Ba3Si4B4O17 (P1, triclinic)
functional: G0W0@r²SCAN
calculated excess of the least direct gap over the band gap by G0W0, before the exciton: 0.05 eV

CsSbSiS4 (P21, monoclinic)
functional: PBE
calculated band gap: 2.18 eV

Zr2ScSb (P42/mmc, tetragonal)
functional: r²SCAN
shear modulus: 40 GPa
Young's modulus: 106 GPa

Ti3Fe2Os2Si (R-3m)
functional: r²SCAN
density: 10.52 g/cm³
energy above competing phases: 90 meV/atom
cohesive energy: 6.11 eV/atom

Mn2CdTe4 (Imma, orthorhombic)
functional: r²SCAN
volume: 29.6 Å³ per atom

Ba3Fe8Ge2As6 (Amm2)
functional: r²SCAN
volume: 22.5 Å³ per atom

MoBa3B2O9 (Cm, monoclinic)
functional: r²SCAN
bulk modulus: 64 GPa

boron oxyfluoride (BOF) (Pnma, orthorhombic)
functional: r²SCAN+rVV10
density: 2.45 g/cm³
energy above competing phases: -2 meV/atom
cohesive energy: 6.12 eV/atom

Co2LiGe (Fm-3m, cubic)
functional: PBE
volume: 11.0 Å³ per atom
experiment: volume 11.41 Å³/atom (diffraction)

chalcopyrite silver indium sulfide (I-42d, tetragonal)
functional: HSE06
volume: 24.8 Å³ per atom
experiment: volume 24.16 Å³/atom (diffraction)

CaReO3 (P21/m)
functional: r²SCAN
density: 8.12 g/cm³
energy above competing phases: 48 meV/atom
cohesive energy: 5.92 eV/atom

magnesium chloride (MgCl2) (Pa-3, cubic)
functional: r²SCAN
volume: 20.2 Å³ per atom
experiment: MgCl2 (P-3m1): volume 22.68 Å³/atom (diffraction)